According to DFT (r2SCAN), low cristobalite (silicon dioxide) has an electron effective mass of 0.53 m_e. In the lab, SiO2 (amorphous) shows an electron mass of 0.5 m_e (film, tunnelling effective mass, thermally grown thin oxide, Fowler-Nordheim tunnelling).

According to DFT (r2SCAN), cubic lanthanum dihydride has a cell volume per atom of 15.2 A^3/atom. In the lab, it shows a volume of 15.17 Å³/atom (diffraction).

According to DFT (r2SCAN), Co₂IrSi₂ [P3m1, trigonal] has a magnetization M of 0.46 μ_B/atom.

According to DFT (r2SCAN), Y₃Pd₂Al₇ [R-3m, rhombohedral] has a mass density of 4.924 g/cc, an average nearest-neighbor distance of 2.744 Å, a lattice parameter along the a axis of 5.485 Å, a unit-cell edge length c of 25.96 Å and a mean Pd-site bond distance (CN = 6) of 2.595 Å.

According to rVV10, C₇H₇ClO₄ [P-1, triclinic] (+4.5% biaxial strain in the (010) plane, other dimensions held) (remark: doubtful: the cell isn't fully relaxed) has an electron effective mass of 9.04 m_e.

According to DFT (PBEsol), Mg2Ni2Si3 [C2/m] has a ΔEf of -0.42 eV/atom.

According to HSE06+D3(BJ), C₄H₈N₁₀O₈ [P-1, triclinic] (-1.5% biaxial strain in the (001) plane) (remark: doubtful) has a harmonic mean of the directional hole effective masses of 7.447 m_e.

According to DFT (PBEsol), Ga3Al2As5 [I-4m2] (-2% biaxial strain in the (001) plane) has a cell volume per atom of 22.3 A^3/atom.

According to DFT (PBEsol), BaSrPdAg₃Ga₄ [I2₁2₁2₁, orthorhombic] (+4.5% uniaxial strain along [001]) has a DOS near EF (about ±0.4 eV) of 0.532 states/eV per atom, a ΔE vs. the undeformed cell of 4.355 meV atom⁻¹ and a uniaxial normal stress (compression negative) of 1.547 GPa.

According to GFN1-xTB (tight binding), Pb4STe3 [P4/mmm] has a cell volume per atom of 28.6 A^3/atom.

According to HISS, FeCo₃Pt [P2₁/m, monoclinic] (+1.5% biaxial strain in the (001) plane) (remark: doubtful: the cells may be in different spin or electronic states, so their differences needn't come from the stated change) has a magnetization M of 1.91 μ_B/atom.

At the EAM (force field) level, Ni₁₂AlAgCu₂ [P-1, triclinic] (+1.5% biaxial strain in the (010) plane) shows a ΔE vs. the undeformed cell of 2.868 meV atom⁻¹ and an average in-plane normal stress (+ tensile, − compressive) of 2.477 GPa.